DFT results

Within LDA, Rb2PdH2 (space group I4/mmm) is found to have a calculated band gap of 1.05 eV.
Within HLE17, Li2AgAsS4 (space group I-42m) (+1.5% (100) biaxial strain) is found to have a calculated band gap of 1.86 eV.
Within MS0, Ba2Sr3Pd (space group Immm) (-1.6% (001) biaxial strain) is found to have a calculated band gap of 0.00 eV.
Within HSE06, Au3Si (space group Pmm2) is found to have a calculated band gap of 0.00 eV.
Within r2SCAN, AuBiTe2 (space group R-3m) is found to have a calculated band gap of 0.00 eV.
iron(II,III) oxide (space group Fd-3m) (pressurized to 5 GPa) was studied in PBEsol+SOC, where its calculated band gap equals 0.00 eV.
Within HSE06, zinc-blende ZnSe (space group F-43m) is found to have a calculated band gap of 2.37 eV. Experiment gives it a band gap of 2.7 eV (zincblende, 298 K).
Zr3InC (space group Pm-3m) was studied in LDA, where its calculated band gap equals 0.00 eV.
LiHg2AlSe4 (space group I-4) (+1% (110) biaxial strain) was studied in PBEsol, where its calculated band gap equals 0.87 eV.
Within HSE06, Mg4ZnSe5 (space group R3m) is found to have a calculated band gap of 2.99 eV.
V10CoNi (space group C2/m) was studied in HSEsol, where its calculated band gap equals 0.00 eV.
Cu2Sb-type manganese aluminum germanide was studied in HSE12, where its calculated band gap equals 0.00 eV. Experiment gives it a band gap of 0 eV (metallic, no gap).
Within PBEsol, Ni3Ge (space group P63/mmc) (-1.2% uniaxial strain along [1-100]) is found to have a calculated band gap of 0.00 eV.
Within HSE06@PBE, KSrCO3F (space group P-6m2) (-2% (0001) biaxial strain) is found to have a calculated band gap of 6.02 eV. In the lab, unstrained KSrCO3F (P-6m2) shows an optical gap of 6.36 eV (single crystal, UV transmission cut-off wavelength).
Within r2SCAN+SOC, Hf2S (space group P63/mmc) is found to have a calculated band gap of 0.00 eV.
CaGaAlS4 (space group Cmcm) was studied in HSE06, where its calculated band gap equals 2.81 eV.
zinc-blende cupric oxide (uniaxial strain ∥ [110]: -2.4%) was studied in PBEsol, where its calculated band gap equals 0.00 eV.
Zn3AsBr3 (space group Pm) was studied in HSE06, where its calculated band gap equals 2.14 eV.
Within HSE06, Co3NiGa4Ge4 (space group I-42m) (remark: not the ground state) is found to have a calculated band gap of 0.00 eV.
Na2TlPS4 (space group I-42m) was studied in r2SCAN, where its calculated band gap equals 3.02 eV.
Ca3Hf2ZrO9 (space group Cmmm) was studied in HISS+SOC, where its calculated band gap equals 6.00 eV.
Fr2RbH3 (space group I4/mmm) (-2% (100) biaxial strain) was studied in PBEsol, where its calculated band gap equals 1.83 eV.
Within DD-PBE0, Al4C2SSe (space group I-4) (+5.4% shear strain between [100] and [001]) is found to have a calculated band gap of 2.23 eV.
Within HSE06, Rb4GaBr5 (space group I4) is found to have a calculated band gap of 4.52 eV.